At the r2SCANh level, HgTlCl3 in Pnma shows a theoretical electronic band gap of 3.8 eV. When HgTlCl3 (Pnma) is measured, the band gap is 2.74 eV (single crystal, 292 K, optical absorption edge).
According to LAK, SbAs in R3m (on the r2SCAN+rVV10 structure) has a theoretical electronic band gap of 0.0 eV. As measured, it has a band gap of 0 eV (metallic, no gap).
At the r2SCAN0 level, karrooite (MgTi2O5) in Cmcm (on the r2SCAN structure) shows a theoretical electronic band gap of 5.6 eV. Measurements on it find a band gap of 3.4 eV (pseudobrookite).
At the r2SCAN0 level, EuK2GeSe5 in P2_1/c (geometry optimized at the r²SCAN+rVV10 level) shows a theoretical electronic band gap of 2.6 eV. In the lab, it shows a band gap of 1.84 eV (monoclinic).